First-principles data

## CaSnN2 (space group I-42d)
r2SCAN+rVV10 results
density: 4.99 g/cm³
energy relative to competing phases: 74 meV per atom
energy of cohesion: 4.43 eV per atom

## MnGa3Nb11WO36 (space group P1), (001) face
r²SCAN results
specific surface energy: 0.58 J/m^2

## V2Tc (space group P-3m1)
r²SCAN results
net magnetic moment μ: 0.00 μB/atom

## Ac3Sc2AsS6 (space group Cmc21)
r2SCAN+rVV10 results
net magnetic moment μ: 0.00 μB/atom

## Zr3Sn (space group I4/mmm)
r²SCAN results
formation enthalpy: -0.37 eV per atom

## MgMo2O4 (space group Fd-3m), (100) face
r2SCAN+U results
specific surface energy: 1.68 J/m^2

## Ca2Pt (space group Fd-3m)
r2SCAN+rVV10 results
formation enthalpy: -0.62 eV per atom

## SbSe2 (space group C2/m)
r2SCAN+rVV10 results
incompressibility: 28 GPa

## spinel Y2CdSe4 (space group Fd-3m), (111) face
r2SCAN+rVV10 results
specific surface energy: 0.75 J/m^2

## nitronium nitrate (N2O5)
r2SCAN+rVV10 results
formation enthalpy: -0.18 eV per atom
measured: formation enthalpy = -43.1 kJ/mol (at 298 K)

## CsTiCl3 (space group C2/m)
r2SCAN+U results
computed minimum direct band gap: 1.96 eV
computed band gap in the presence of spin-orbit coupling: 1.91 eV

## GaSbO4 (space group P21/c), (011) surface
band alignment in G0W0 (on r2SCAN's bands) results
E_vac − E_VBM at the G0W0 level: 9.63 eV
depth of the G0W0 conduction band minimum below the vacuum level at the most stable surface: 5.88 eV

## Pb12Ti11RuO35F (space group Fmm2)
r²SCAN results
density: 7.87 g/cm³
energy relative to competing phases: 18 meV per atom
energy of cohesion: 5.64 eV per atom

## TiCoSb (space group Pnma)
r²SCAN results
shear modulus μ: 54 GPa
Young's modulus E: 142 GPa
measured: TiCoSb (F-43m): Young's modulus = 196 GPa (sound velocities)

## TiNb3Al8 (space group P4/mmm)
r²SCAN results
remark: the magnetic order is undecided
net magnetic moment μ: 0.00 μB/atom

## V6ReFe (space group I4/mmm)
r²SCAN results
net magnetic moment μ: 0.00 μB/atom

## GeSi7 (space group I-42m), (116) face
r2SCAN+rVV10 results
specific surface energy: 1.58 J/m^2

## Sc2Cr3O12 (space group P-1), (10-3) face
r2SCAN+rVV10 results
electron affinity (semilocal DFT): 5.88 eV
ionisation energy I at the semilocal level: 8.51 eV

## BaSrSn2Se4 (space group P2), (20-1) surface
r2SCAN+rVV10 results
specific surface energy: 0.32 J/m^2

## TmZrGa4 (space group C2/m), (20-1) face
r²SCAN results
E_vac − E_F: 3.70 eV

## scheelite-type NaBiW2O8 (space group I-4)
r²SCAN results
shear modulus μ: 32 GPa
Young's modulus E: 85 GPa

## Hf2ZrN4 (space group I-42d)
r²SCAN results
shear modulus μ: 115 GPa
Young's modulus E: 290 GPa

## GdSc14TiO24 (space group P1)
r²SCAN results
shear modulus μ: 83 GPa
Young's modulus E: 215 GPa

## NdIr4B4 (space group P42/n), (100) surface
r²SCAN results
r2SCAN-calculated energy of nondissociative adsorption of CH4: -0.30 eV

## Sm2Zr2O5S2 (space group I4/mmm), N on O's site
the study of a defect (r2SCAN, against HSE06's band edges) results
E_form (mid-gap Fermi level, growth conditions favoring the defect): 0.83 eV

## HfIrAs (space group P-62m)
r²SCAN results
formation enthalpy: -0.80 eV per atom

## Dy2O2Se (space group P-3m1)
r²SCAN results
shear modulus μ: 70 GPa
Young's modulus E: 176 GPa

## Na20Ag3BiGe8Se28 (space group P2)
HSEsol results
net magnetic moment μ: 0.00 μB/atom

## RbCu2PaS4 (space group Cmcm)
r²SCAN results
net magnetic moment μ: 0.00 μB/atom

## HoNi4In (space group P6_3mc), (10-10) face
r²SCAN results
remark: on (10−10), with the saddle 0.40 eV below the gas
kinetic barrier to dissociative adsorption of NH3 gas with the r2SCAN meta-GGA: 0.00 eV

## Sr3SnTe4 (space group Cmmm), (100) face
r²SCAN results
specific surface energy: 0.30 J/m^2

## VWMnFe3Al2 (space group R3m), (10-11) face, spin polarization neglected
r²SCAN results
specific surface energy: 3.73 J/m^2